Simulation summary

When 1T-TaS₂ (+1% uniaxial deformation along [11̄00]) is calculated with DFT (LDA) (remark: without LO-TO splitting), the highest zone-center phonon is 381 cm⁻¹. Measurements on unstrained TaS2 (2H, P63/mmc) find a highest zone-centre phonon of 404 cm⁻¹ (single crystal, 300 K, Raman spectroscopy). We ran DFT-PBEsol on cubic perovskite PbSnO₃ (under 6 GPa pressure) (remark: without LO-TO splitting) and found that its highest zone-center phonon is 728 cm⁻¹. We ran PET-OMat-S (machine-learned potential) on CaLaPd₄Ge₄ (C2/m, No. 12) (remark: without LO-TO splitting) and found that its highest zone-center phonon is 210 cm⁻¹. We ran PET-OMAD-S (machine-learned potential) on InGaAlP₃ (P3m1, No. 156) (remark: without LO-TO splitting) and found that its highest zone-center phonon is 444 cm⁻¹. When Sr2ZrPbO6 (Pmm2) is calculated with SevenNet-0+D3(BJ) (machine-learned potential) (remark: without LO-TO splitting), the highest zone-center phonon is 725 cm⁻¹. We ran revPBE on SiSn (Fm3̄m, No. 225) (remark: without LO-TO splitting) and found that its highest zone-center phonon is 175 cm⁻¹. We ran DFT-PBEsol on a two-dimensional (2D) nanosheet of GaSe (remark: without LO-TO splitting) and found that its highest zone-center phonon is 312 cm⁻¹. We ran DFT-PBE on Na₆SbBi (P6̄m2, No. 187) (+1% [11̄00] uniaxial strain, lateral dimensions fixed) (remark: without LO-TO splitting) and found that its highest zone-center phonon is 184 cm⁻¹. We ran PET-OMAD-S (machine-learned potential) on SbIn₂P₃ (P6̄m2, No. 187) (remark: without LO-TO splitting) and found that its highest zone-center phonon is 250 cm⁻¹. We ran MACE-MPA-0 (machine-learned potential) on Cs₂FeCdSi₆N₆ (Fm3̄m, No. 225) (remark: without LO-TO splitting) and found that its highest zone-center phonon is 1129 cm⁻¹. When a two-dimensional (2D) nanosheet of WS₂ (+2% equibiaxial in-plane strain) is calculated with GFN1-xTB (tight binding) (remark: without LO-TO splitting), the highest zone-center phonon is 436 cm⁻¹. When PbTiO2Se (Pmm2) is calculated with SevenNet-l3i5 (machine-learned potential) (remark: without LO-TO splitting), the highest zone-center phonon is 785 cm⁻¹. We ran DFT (LDA) on BaCuSF (P4/nmm, No. 129) (remark: without LO-TO splitting) and found that its highest zone-center phonon is 312 cm⁻¹. When 1T-TiSe₂ (P3̄m1, No. 164) (under 3 GPa pressure) is calculated with r2SCAN+D3(BJ) (remark: without LO-TO splitting), the highest zone-center phonon is 328 cm⁻¹. When hcp Y (P63/mmc) (+2.4% biaxial strain in the (0001) plane, other dimensions held) is calculated with DFT-PBEsol (remark: without LO-TO splitting), the highest zone-center phonon is 154 cm⁻¹. When ZrTiO₄ (P4̄m2, No. 115) (under 2.5 GPa pressure) is calculated with PET-OMat-S (machine-learned potential) (remark: without LO-TO splitting), the highest zone-center phonon is 662 cm⁻¹. Experimentally, ZrTiO4 (alloy, Pbcn) at ambient pressure has a highest zone-centre phonon of 799 cm⁻¹ (Raman spectroscopy).